Task: estimate the SevenNet-l3i5+D3(BJ) (machine-learned potential) result for H₅AsCl₂ [Imm2].
Answer: volume 18.9 Å³ per atom

Q: What does HSE12s give for Nb₃Mn₅Co₃Zn [P3m1]?
A: The calculated band gap is 0.00 eV.

Task: estimate the r²SCAN+rVV10 result for Mo₅Ru [C2/m].
Answer: density of states within about 0.2 eV of the Fermi level 0.730 states/eV per atom

Q: What does PET-OMAD-S+D3(BJ) (machine-learned potential) give for PbCd₃S₄ [Cc]?
A: The volume is 24.4 Å³ per atom.

Task: estimate the PBEsol result for Co₂NiGe₃ [P4/mmm].
Answer: volume 12.1 Å³ per atom

Task: estimate the r2SCAN result for Ca₂CdZnSe₄ [I4̄2m].
Answer: density 3.936 g/cm³, mean distance to the nearest neighbour 2.597 Å, lattice constant a 6.177 Å, lattice constant c 12.69 Å and mean distance from the Ca site to its 4 nearest neighbours 2.817 Å

Q: What does LDA give for Pd₃Sn [Fm3̄m] (fixed Ni₃Sn cell)?
A: The density of states within about 0.2 eV of the Fermi level is 0.310 states/eV per atom and the mean Fermi velocity is 10.42 10⁵ m/s.

Task: estimate the AM05 result for TiBi₂Sb [Cmc2₁].
Answer: calculated band gap 0.00 eV

Task: estimate the PBE0-1/3 result for Cd2MgZn3S6 [Pm].
Answer: calculated band gap 4.07 eV

Q: What does PBE0 give for Ag₄Zn₂Si₂SeSTe₆ [P1] (remark: doubtful)?
A: The calculated smallest direct gap is 1.480 eV.

Q: What does PBEsol give for GdH₃ [P6₃/mmc] ((0001) in-plane biaxial strain of +2%)?
A: The lattice constant a is 3.754 Å, the lattice constant c is 6.552 Å, the density is 6.657 g/cm³, the mean distance to the nearest neighbour is 2.085 Å, the shortest distance from H to its first shell of neighbours is 2.002 Å and the longest distance from H to its first shell of neighbours is 2.514 Å.
When unstrained GdH3 (Na3As type, P63/mmc) is measured, a = 3.75, c = 6.69 Å. When unstrained GdH3 (P-3c1) is measured, the density is 6.57 g/cm³.

Q: What does r2SCAN give for TiMoSi6C8 [R3m] (at 15 GPa)?
A: The calculated band gap is 0.00 eV.

Q: What does r2SCAN give for YLuN2 [P-3m1] (at 16 GPa)?
A: The median energy of the optical transitions is 3.152 eV.

Q: What does r2SCAN give for TaSb2BiO10 [Cm] (at 8 GPa)?
A: The volume is 12.9 Å³ per atom.

Q: What does LDA give for Mn₃Sn [Fm3̄m] (remark: not the ground state)?
A: The density of states within about 0.2 eV of the Fermi level is 1.347 states/eV per atom, the mean Fermi velocity is 2.411 10⁵ m/s, the spin polarisation near the Fermi level is -60.96 % and the largest spin moment on one atom is 3.560 μB.
Measurements on Mn3Sn (P63/mmc) find an ordered moment of 2.54 μB (single crystal, for Mn, single-crystal neutron diffraction at 300 K).

Q: What does r²SCAN-L give for hexagonal FeGe [P6/mmm] (under uniaxial strain of +1.5% in the [0001] direction)?
A: The net magnetic moment is 0.92 μB per atom.
Experiment gives unstrained FeGe (cubic B20, P213) a saturation moment per atom of 0.5 μB.

Q: What does HSE06 give for Cd₂HgS₃ [Cc]?
A: The calculated smallest direct gap is 1.381 eV.

Task: estimate the HSE06+D3 result for Ne [Fm3̄m] (under 4 GPa pressure).
Answer: calculated smallest direct gap 15.48 eV, shear modulus (Hill average) 7.81 GPa, Young's modulus (Hill average) 21.08 GPa, elastic constant C11 28.45 GPa, elastic constant C12 20.56 GPa and elastic constant C44 12.32 GPa
In experiments on Ne (solid, Fm-3m) at ambient pressure, the band gap is 21.4 eV (between occupied and unoccupied single-particle bands).

Q: What does r²SCAN+rVV10 give for Ba₂ZrPbO₆ [C2/m]?
A: The mean electron effective mass is 0.37 electron masses.

Task: estimate the GW (G₀W₀@r²SCAN) result for Al2Ga2BP5 [R3m] (R3m order with 14% unlike pairs).
Answer: calculated band gap 1.69 eV

Q: What does r2SCAN give for WCrPd₄ [P4/mmm] (fixed WMoPd₄ cell)?
A: The mean distance to the nearest neighbour is 2.695 Å and the mean distance from the Cr site to its 12 nearest neighbours is 2.676 Å.

Q: What does r²SCAN+D3(BJ) give for cinnabar (HgS) (under 1 GPa pressure)?
A: The hole mass (harmonic mean over directions) is 1.122 m_e.

Q: What does GLLB-SC give for Ba4Ta2O9 [P63/m] (at 12 GPa)?
A: The calculated smallest direct gap is 6.758 eV.

Task: estimate the SevenNet-l3i5 (machine-learned potential) result for AgAuGa₂Se₄ [I4̄] (under uniaxial strain of +1.5% in the [100] direction).
Answer: volume 25.8 Å³ per atom

Task: estimate the GW (G₀W₀@r²SCAN) result for hexagonal InGaO₃ ([112̄0], [0001] shear strain component = +1.12%).
Answer: calculated band gap 3.35 eV
In experiments on unstrained InGaO3 (β-Ga2O3 type, C2/m), the band gap is 3.3 eV (approximate).

Task: estimate the HSE03 result for CoCrCl₆ [R3̄].
Answer: net magnetic moment 0.12 μB per atom

Q: What does PBEsol give for CaSbAsO₆ [P312]?
A: The elastic constant C33 is 124.0 GPa, the elastic constant C44 is 46.91 GPa, the Poisson's ratio (Hill average) is 0.279, the longitudinal speed of sound in a polycrystal is 6.272 km/s, the transverse speed of sound in a polycrystal is 3.472 km/s and the elastic Debye temperature is 495.9 K.

Q: What does mBJ give for MgNbVO₆ [Cm] (remark: doubtful)?
A: The mean electron effective mass is 2.44 electron masses.

Task: estimate the HSE06 result for CsKMoOF₅ [Imm2].
Answer: lattice constant a 6.375 Å, lattice constant b 6.321 Å, lattice constant c 9.260 Å, density 3.373 g/cm³, mean distance to the nearest neighbour 2.131 Å and shortest distance from Cs to its first shell of neighbours 3.135 Å

Task: estimate the PBEsol result for Ta₃GeN [Cmcm].
Answer: formation energy -0.74 eV per atom

Task: estimate the DD-RSH-CAM result for CaPS3 [R-3].
Answer: calculated band gap 4.49 eV

Task: estimate the MACE-MPA-0 (machine-learned potential) result for LaPtAl [C2/m].
Answer: volume 23.7 Å³ per atom